Formula & Space group & Case & Functional & Remark & Result & measured \\
\hline
tetragonal Ga$_{4}$As$_{3}$Sb & I$\bar{4}$2m, #121 & - & SCAN & doubtful: it includes the strain energy of another functional's geometry & ΔH$_{f}$ -0.3 eV/atom & - \\
WGe2 & I4/mmm & - & rSCAN & - & atomic volume 15 Å^3/atom & - \\
post-perovskite magnesium metagermanate & - & +2% biaxial (010) strain at constant perpendicular cell length & DD-RSH-CAM & - & calculated minimum direct band gap 5.940 eV & unstrained MgGeO3 (Pbca): optical gap 5.68 eV (polycrystal, 295 K, diffuse reflectance) \\
NbIr & P4/mmm & -1.5% uniaxial strain along [100] & DFT-r2SCAN & - & calculated band gap E$_{g}$ 0.0 eV & unstrained NbIr (phase not stated): band gap 0 eV (a metal, no gap) \\
trigonal LuAl$_{2}$Si$_{2}$ & P$\bar{3}$m1, #164 & +1.6% (0001) biaxial strain & DFT-r2SCAN & - & density of states within about 0.2 eV of the Fermi energy 0.265 states/eV per atom; energy difference ΔE with respect to the unstrained lattice 4.991 meV per atom; average in-plane stress (tensile positive) 2.516 GPa & - \\
rhombohedral K$_{2}$PbGeBr$_{6}$ & R3, #146 & pressurized to 6 GPa & DFT (LDA) & - & calculated band gap E$_{g}$ 2.8 eV & - \\
Ga4SeS3Te2 & Cm & - & DFT (LDA) & - & ΔH$_{f}$ -0.6 eV/atom & - \\
rhombohedral SnSi$_{3}$ & R3m, #160 & +1.6% (0001) biaxial strain & DFT-PBEsol & - & atomic volume 24 Å^3/atom & - \\
tetragonal CsCaP & P4/nmm, #129 & pressurized to 8 GPa & DFT-PBEsol & - & atomic volume 27 Å^3/atom & - \\
PbHfO3 & R3m & - & DFT-PBEsol & - & shear modulus (VRH average) 68.82 GPa; polycrystalline Young's modulus (Hill) 178.5 GPa; elastic tensor component C$_{11}$ 262.7 GPa; elastic tensor component C$_{12}$ 108.7 GPa; elastic tensor component C$_{13}$ 94.27 GPa & - \\
trigonal NaLaTe$_{2}$ & P$\bar{3}$m1, #164 & - & HSE12 & - & calculated minimum direct band gap 2.822 eV & - \\
tetragonal perovskite strontium zirconium oxide & - & - & DFT-r2SCAN & - & static relative permittivity 45 & SrZrO3 (Pnma): static permittivity 30 (ceramic, at 7 GHz) \\
B20 RuGe & P2$_{1}$3, #198 & -0.5% [110] uniaxial strain & DFT-r2SCAN & - & crystal density 10.11 g/cm^3; average distance from each atom to its closest neighbor 2.447 Å; shortest Ru–X distance (X in the first shell) 2.445 Å; longest Ru–X distance (X = first-shell neighbor) 2.975 Å; mean lateral strain ε$_{lat}$ 0.144 % & - \\
sinoite (disilicon dinitride oxide) & - & +1.6% (100) biaxial strain & DFT-HSE06 & - & calculated minimum direct band gap 6.418 eV & - \\
monoclinic Hg$_{2}$Br$_{3}$I & Cm, #8 & pressurized to 1 GPa & rVV10 & - & atomic volume 32 Å^3/atom & - \\
SrCu2O2 & I41/amd & - & DFT-HSE06 & - & calculated band gap E$_{g}$ 3.2 eV & band gap 3.2 eV (p-type) \\
rhombohedral Ge$_{9}$C & R3m, #160 & +0.8% [0001] uniaxial strain & GFN1-xTB (tight binding) & - & atomic volume 22 Å^3/atom & - \\
cubic SrCaAu$_{2}$ & Fm$\bar{3}$m, #225 & - & PET-MAD-S 1.6 (machine-learned potential) & - & longitudinal sound velocity v$_{l}$ (polycrystalline) 2.986 km/s; isotropic aggregate V$_{S}$ 1.588 km/s; elastic-constant Debye temperature T$_{D}$ 179.1 K & - \\
orthorhombic Rb$_{2}$K$_{3}$AgO$_{2}$Te & Pmm2, #25 & +1% (100) biaxial strain & DFT-PBEsol & - & atomic volume 31 Å^3/atom & - \\
trigonal Cd$_{3}$Hg$_{2}$ZnS$_{6}$ & P3m1, #156 & - & DFT-PBEsol & doubtful: the gap is so narrow that the bands may be inverted & CBM effective mass 0.06 m_0 & - \\
monoclinic SrHfP$_{2}$O$_{8}$ & C2/m, #12 & - & DFT-PBEsol & - & K$_{0}$ 65 GPa & - \\
tetragonal Au$_{2}$CdSnS$_{4}$ & I$\bar{4}$2m, #121 & - & DFT (LDA) & - & ΔH$_{f}$ -0.3 eV/atom & - \\
Cd2ZnSTe2 & I-4m2 & - & Stillinger-Weber (force field) & - & atomic volume 29 Å^3/atom & - \\
cubic magnesium dioxide & - & - & DFT (LDA) & - & ΔH$_{f}$ -2.0 eV/atom & formation enthalpy -148.9 kcal/mol (298 K) \\
monoclinic VW$_{2}$CN$_{2}$ & C2, #5 & pressurized to 5 GPa & PET-OMat-S (machine-learned potential) & without LO-TO splitting & highest phonon wavenumber at q = 0 (without LO–TO splitting) 725 cm-1 & - \\
hexagonal Fe$_{3}$GaSn$_{2}$ & P6/mmm, #191 & - & DFT (LDA) & - & total magnetic moment per atom 0.0 μ_B/atom & - \\
rhombohedral CaPtAl$_{2}$ & R3m, #160 & - & WC & - & density of states within about 0.2 eV of the Fermi energy 0.415 states/eV per atom; average Fermi velocity 6.815 10⁵ m/s & - \\
tetragonal TiSnO$_{4}$ & I$\bar{4}$m2, #119 & +1.5% (001) biaxial strain & PET-OMAD-S+D3(BJ) (machine-learned potential) & - & atomic volume 13 Å^3/atom & - \\
monoclinic AuSbO$_{2}$ & P2$_{1}$/m, #11 & - & DFT-r2SCAN & - & hole effective mass m$_{h}$* harmonically averaged over directions 1.632 m_0; shear modulus (VRH average) 14.65 GPa; polycrystalline Young's modulus (Hill) 39.18 GPa; maximum phonon frequency at Γ (simulation cell) 622.0 cm-1; polycrystalline Poisson's ratio ν (Hill average) 0.337; longitudinal sound velocity v$_{l}$ (polycrystalline) 2.582 km/s & - \\
tetragonal Nb$_{3}$B$_{2}$ & P4/mbm, #127 & - & DFT-HSE06 & without LO-TO splitting & highest phonon wavenumber at q = 0 (without LO–TO splitting) 663 cm-1 & - \\
rhombohedral NaSnAs & R3m, #160 & - & MACE-MPA-0 (machine-learned potential) & - & ΔH$_{f}$ -0.3 eV/atom & - \\
MnPtCoNi5 & P4/mmm & - & PBEsol+DMFT & - & largest persistent d-electron local moment in the paramagnet 3.550 Bohr magnetons; maximum instantaneous local moment of a d shell 3.708 Bohr magnetons & - \\